First-principles data

TlInS2-III (P6_3/mmc) | DFT (r2SCAN) | linear pressure coefficient of E_g: -68.7 meV/GPa | calculated band gap volume deformation potential: 3.67 eV | K: 53.4 GPa
boehmite (AlO(OH)) (Cmc2_1) | r2SCAN+rVV10 shifted to the HSE06 gap | real part of the refractive index for E ∥ a at 589 nm: 1.62 | refractive index n along [010] at λ = 589 nm: 1.64 | real part of the refractive index for E ∥ c at 589 nm: 1.64 [measured: refractive index = 1.661 (at 589 nm, greatest principal value, optical mineralogy)]
C3H4BrCdN3S (P2_1/c) | r2SCAN+rVV10 | formation energy from the elements: -0.17 eV per atom
calcium copper gold arsenide (Ca2Cu3AuAs4) (P-4m2) | DFT (r2SCAN) | density of states at the Fermi level with spin-orbit coupling: 0.31 per eV per atom
barium bismuth oxide (Ba3BiO6) (P2_1/c) | DFT (r2SCAN) | net magnetization: 0.10 μB/atom
Y4CuAu3 intermetallic (Pmm2) | DFT (r2SCAN) | reflectance at a wavelength of 450 nm: 43 % | reflectance at a wavelength of 550 nm: 61 % | reflectance at a wavelength of 633 nm: 63 % | reflectance at a wavelength of 650 nm: 64 %
Sc2Ir5GeB2 (P4/mbm) | DFT (r2SCAN) | ω_p: 3.25 eV | root-mean-square Fermi velocity: 4.68 ×10⁵ m/s | interconnect figure of merit ρλ: 23.6 ×10⁻¹⁶ Ω m² | plasma frequency along the direction where it is lowest: 1.98 eV | plasma frequency along the direction where it is highest: 4.89 eV | figure of merit ρλ along the optimal transport axis: 10.4 ×10⁻¹⁶ Ω m²
lanthanum hafnium tantalum nitride (LaHfTaN3) (P2_1/m) | DFT (r2SCAN) | La 5d PDOS per atom integrated over occupied states: 1.7 | La 5d-band center vs. E_F (occupied states): -3.56 eV | La 4f PDOS per atom integrated over occupied states: 0.3 | La 4f-band center vs. E_F (occupied states): -2.57 eV | Hf 5d PDOS per atom integrated over occupied states: 2.2 | Hf 5d-band center vs. E_F (occupied states): -3.81 eV
Hf4C3As (P6_3/mmc) | DFT (r2SCAN) | Hf 5d PDOS per atom integrated over occupied states: 2.8 | C 2p PDOS per atom integrated over occupied states: 3.4 | C 2p-band center vs. E_F (occupied states): -3.40 eV | As 4s PDOS per atom integrated over occupied states: 1.5 | As 4s-band center vs. E_F (occupied states): -11.44 eV | As 4p PDOS per atom integrated over occupied states: 3.7
Ba2P2TeO9 (P-1) | DFT (r2SCAN) | C11: 104 GPa | C12: 25.8 GPa | C13: 34.4 GPa | C22: 116 GPa | C23: 34.2 GPa | C33: 82.3 GPa
palladium indium selenide (Pd7InSe2) (I4/mmm) | DFT (r2SCAN) | unscreened free-electron (Drude) plasma energy: 3.38 eV | minimum Drude plasma frequency over polarization directions: 3.30 eV | plasmonic quality factor −ε_1/ε_2 at 633 nm: 0.42 | fraction of incident sunlight absorbed by an opaque specimen: 39 % | visible light transmittance of a 10 nm film: 28 % | hyperbolic bandwidth: 0.00 eV
C13H15NO (P-1) | r2SCAN+rVV10 | nearest-neighbour bond length d(H–N): 1.03 Å | nearest-neighbour bond length d(C–H): 1.09 Å | nearest-neighbour bond length d(C–O): 1.24 Å | NN C–C separation: 1.38 Å